Simulation summary

Task: estimate the LDA result for Ce-doped rutile TiO2 (3 Ce replacing Ti in 8 formula units) (one quasi-random cell, stress-free, space group C2, the ideal rutile cell's axes a ≤ b) (remark: not checked against measurements).
Answer: lattice constant a 4.781 Å, lattice constant b 4.781 Å, lattice constant c 3.152 Å, volume per formula unit 35.98 Å³ and largest deviation of a cell angle from 90° 2.9 degrees

Task: estimate the r²SCAN+rVV10 result for GaN with 8.33% cation-site Lu doping in the layered-hexagonal (h-BN-type) phase, layers held planar (clamped to the wurtzite phase's (0001) plane at -3% biaxial strain, one quasi-random Ga44Lu4N48 cell) (remark: not checked against measurements).
Answer: lattice constant a 3.125 Å and lattice constant c 5.880 Å

Q: What does LDA give for a rocksalt (RS) AlN supercell with 12.5 substitutional Be atoms per 100 cation sites and 4.17 compensating vacancies per 100 N sites (stress-free, one quasi-random Al42Be6N46 cell) (remark: not checked against measurements)?
A: The lattice constant a is 3.997 Å.

Task: estimate the r²SCAN result for MgY2Ge2 in P4/mbm, No. 127.
Answer: lattice constant a 7.257 Å and lattice constant c 4.248 Å

Q: What does r²SCAN+rVV10 give for SrTiO3 perovskite ((111) film clamped to the lattice of BaSnO3, space group Cc, pseudocubic axes a ≤ b ≤ c) (remark: not checked against measurements)?
A: The lattice constant a is 4.011 Å, the lattice constant b is 4.029 Å, the lattice constant c is 4.029 Å, the volume per formula unit is 64.87 Å³, the mean bond angle at the anions that join octahedra is 167.0 degrees and the largest deviation of a cell angle from 90° is 2.9 degrees.

Task: estimate the GGA-PBEsol result for B2 AlOs.
Answer: lattice constant a 2.993 Å
When AlOs (Pm-3m) is measured, a = 3.005 Å (CsCl type).

Task: estimate the r²SCAN+rVV10 result for layered hexagonal (held flat) GaN with Sc on 16.7% of the cation sites, with the dopants filling adjacent basal planes in turn (stress-free, Ga40Sc8N48 cell).
Answer: lattice constant a 3.394 Å and lattice constant c 4.553 Å

Q: What does r²SCAN give for Ni3Mo in Pmmn, No. 59 (axes a < c < b)?
A: The lattice constant a is 4.197 Å, the lattice constant b is 4.976 Å and the lattice constant c is 4.420 Å.
When it is measured, a = 4.228, b = 5.064, c = 4.448 Å (diffraction, on the paper's own axes).

Task: estimate the LDA result for Y-substituted BaTiO3 perovskite (2 Y replacing Ti, 1 O vacancy, 8-f.u. cell) (lowest arrangement found, stress-free, space group P1, pseudocubic axes a ≤ b ≤ c) (remark: not checked against measurements).
Answer: lattice constant a 4.038 Å, lattice constant b 4.042 Å, lattice constant c 4.078 Å, volume per formula unit 66.55 Å³, mean bond angle at the anions that join octahedra 170.0 degrees and largest deviation of a cell angle from 90° 0.2 degrees

Task: estimate the LDA result for Se-doped wurtzite Zn0.67Mg0.33O (8.33% anion substitution) (stress-free, one quasi-random Zn32Mg16O44Se4 cell) (remark: not checked against measurements).
Answer: lattice constant a 3.261 Å and lattice constant c 5.220 Å

Q: What does r²SCAN+rVV10 give for Yb-doped rocksalt AlN with 4.17% of the cation sites substituted (stress-free, one quasi-random Al46Yb2N48 cell) (remark: not checked against measurements)?
A: The lattice constant a is 4.078 Å.

Task: estimate the r²SCAN result for zinc- and tungsten-codoped wurtzite AlN, with 6.25% and 2.08% of cation sites occupied, respectively (stress-free, one quasi-random Al44Zn3WN48 cell) (remark: not checked against measurements).
Answer: lattice constant a 3.126 Å and lattice constant c 5.000 Å